Calculated properties

Crystal	Space group	Case	Method	Result	observed
RaLu2O4	No. 227	-	r2SCAN+rVV10	cell volume per atom 17.1 Å³/atom	-
tetragonal BiCoO3	-	double counting: following, kelvin: 600	PBEsol+DMFT at 600 K, paramagnetic	paramagnetic bandgap E_g calculated with DMFT 1.8 eV; maximum persistent local moment μ_loc (one Cartesian component, paramagnetic DMFT) 3.7 μB; max. local √⟨m_z²⟩ (DMFT) 3.70 μB	BiCoO3 (tetragonal perovskite, P4mm): band gap = 1.7 eV (powder, soft X-ray emission and absorption)